According to PET-OMAD-S (machine-learned potential), Co2HfSi2 (I4/mmm, no. 139) (+0.8% [001] uniaxial strain) has a volume of 13 Å^3/atom. According to PET-OMat-S (machine-learned potential), Ba2SnTiO6 (P4/mmm, no. 123) (+0.5% [100] uniaxial strain) has a volume of 14 Å^3/atom. According to Stillinger-Weber (force field), ordered Hg0.8Zn0.2Te (I-4m2, no. 119) (+2.25% isotropic strain within the (110) plane) has a volume of 33 Å^3/atom. At the DFT-LDA level, Co2TlS2 (I4/mmm, no. 139) shows a volume of 17 Å^3/atom. Experimentally, it has a volume of 18.13 Å³/atom (diffraction). According to DFT (PBEsol), α-gallium oxide (+2% [0001] uniaxial strain) has a volume of 10 Å^3/atom. Experiment gives unstrained Ga2O3 (C2/m) a volume of 10.44 Å³/atom (273 K, diffraction). At the SevenNet-l3i5 (machine-learned potential) level, LiBiHf2O6 (P4/mmm) shows a volume of 14 Å^3/atom. At the MACE-MPA-0+D3(BJ) (machine-learned potential) level, PbAl2ZrO6 (I-42m, no. 121) shows a volume of 11 Å^3/atom. According to DFT-LDA, ordered Ta0.5Nb0.5P (C2, no. 5) has a volume of 15 Å^3/atom. At the MACE-MPA-0 (machine-learned potential) level, BaCaYPO6 (F-43m, no. 216) shows a volume of 13 Å^3/atom. At the PET-OMat-S (machine-learned potential) level, Pt3Ag (Cmmm, no. 65) (-1.5% [001] uniaxial strain) shows a volume of 16 Å^3/atom. When unstrained Pt3Ag (Pm-3m) is measured, the volume is 14.83 Å³/atom (diffraction). At the PBE+D3(BJ) level, MoReS2Se2 (P3m1, no. 156) shows a volume of 18 Å^3/atom. At the DFT (PBE) level, ordered Al0.625Ga0.375N (P-4, no. 81) (-3.6% isotropic strain within the (100) plane) shows a volume of 11 Å^3/atom.